compound & space group & case & method & remark & result & observed \\
\hline
manganese orthogermanate(130) & Imma, #74 & - & r2SCAN+U & may be polar & surface energy 1.1 J/m² & - \\
alacranite (As8S9) & - & - & hybrid DFT (HSE06) & - & computed band gap 2.4 eV & - \\
WAlLaO6 & P-31c, #163 & - & DFT (r2SCAN) & - & volume 13 Å³ per atom & - \\
PtFeP6 & P2/c, #13 & - & DFT (r2SCAN) & - & magnetic moment 0.0 μB per atom & - \\
Pd5Ba(21-31) & P6/mmm, #191 & - & DFT (r2SCAN) & - & work function 3.9 eV & - \\
AlSrSiN3 & Cc, #9 & - & PBEsol ΔSCF, scaled to measurement & - & estimated energy of Ce³⁺'s lowest 4f-5d absorption 2.93 eV & - \\
TcMo3W24GeAs & P4mm, #99 & - & DFT (r2SCAN) & - & bulk modulus 271 GPa & - \\
Sn3Ba9Na2O4(010) & Cmmm, #65 & - & r2SCAN+rVV10 & - & surface energy 0.6 J/m² & - \\
PdRb2GeO4(101) & P21, #4 & - & DFT (r2SCAN) & - & surface energy 0.5 J/m² & - \\
GaBe3Ti2(10-11) & P63/mmc, #194 & - & DFT (r2SCAN) & - & surface energy 2.3 J/m² & - \\
Co3Si & Cmcm & - & DFT (r2SCAN) & - & volume 10 Å³ per atom & - \\
V5O9 & P-1, #2 & - & DFT (r2SCAN) & - & shear modulus 65 GPa; Young's modulus 163 GPa & - \\
MgCaS2 & I41/amd, #141 & - & hybrid DFT (HSE06) & - & computed least direct gap 3.96 eV & - \\
VRb2Se3 & C2/m, #12 & - & DFT (r2SCAN) & - & largest atomic moment 0.52 μB; magnetisation 0.00 T; lead of parallel spins over the best other order -89 meV per magnetic atom & - \\
Al6CON4 & P21, #4 & - & HSEsol & - & computed least direct gap 4.98 eV; density 3.25 g/cm³; energy above competing phases 37 meV/atom & - \\
Al3CuMn3Si(122) & Amm2, #38 & slab: large & RPBE & - & adsorption energy of H by RPBE -0.40 eV; adsorption energy of N by RPBE -0.38 eV; adsorption energy of H less that of N by RPBE -0.02 eV & - \\
Ta4AlC3 & P63/mmc & - & DFT (r2SCAN) & - & formation energy -0.7 eV per atom & - \\
Os3CaNa4O12 & P-6, #174 & - & DFT (r2SCAN) & - & volume 12 Å³ per atom & - \\
Mo6VSe8 & P1, #1 & - & DFT (r2SCAN) & - & density 6.64 g/cm³; energy above competing phases 25 meV/atom; cohesive energy 4.55 eV/atom; states at Fermi level 0.22 per eV per atom & - \\
SnSb2Te & R3m, #160 & - & r2SCAN+rVV10 & - & exfoliation energy 22.3 meV/Å²; exfoliation energy without the dispersion term 6.7 meV/Å² & - \\
wurtzite beryllium sulfide(10-10) & - & - & r2SCAN+rVV10 & - & ionization energy 6.6 eV & - \\
SnCaBa2Te4 & R-3m, #166 & - & DFT (r2SCAN) & - & formation energy -1.6 eV per atom & - \\
layered lithium chromium oxide & - & - & r2SCAN+U & - & magnetic moment 0.0 μB per atom & - \\
SnCdLi2S4 & C2/m, #12 & - & r2SCAN+rVV10 & - & bulk modulus 29 GPa & - \\
MgCs2S3 & Cc, #9 & - & r2SCAN+rVV10 & - & density 3.29 g/cm³; energy above competing phases 74 meV/atom; cohesive energy 3.38 eV/atom & - \\
CdAg2GeS4 & Pna21, #33 & - & DFT (r2SCAN) & - & bulk modulus 59 GPa & - \\
Ga2CdGeAs4 & I-42m, #121 & - & a learned potential, on slabs that it relaxed and DFT didn't & - & mean surface energy of the equilibrium shape, from slabs that a learned potential relaxed and DFT didn't 0.82 J/m²; share of the equilibrium shape on its main form of face, from slabs that a learned potential relaxed and DFT didn't 45 %; flatness of the equilibrium shape, from slabs that a learned potential relaxed and DFT didn't 1.01; elongation of the equilibrium shape, from slabs that a learned potential relaxed and DFT didn't 1; sphericity of the equilibrium shape, from slabs that a learned potential relaxed and DFT didn't 0.95 & - \\
zinc tungstate & Cmcm, #63 & - & r2SCAN+U & - & density 6.55 g/cm³; energy above competing phases 78 meV/atom & ZnWO4 (wolframite, P2/c): density = 7.872 g/cm³ (298 K, X-ray diffraction) \\
GaAg2O3 & P63/mcm, #193 & - & DFT (r2SCAN) & - & computed band gap 0.6 eV & - \\
Ti12(PO4)N12 & I-43m & - & DFT (r2SCAN) & - & magnetic moment 0.0 μB per atom & - \\
Cu3SrO4 & Cmmm, #65 & - & r2SCAN+U & - & volume 13 Å³ per atom & - \\
plutonyl sulfate & C2/m, #12 & - & r2SCAN+rVV10 & - & volume 15 Å³ per atom & - \\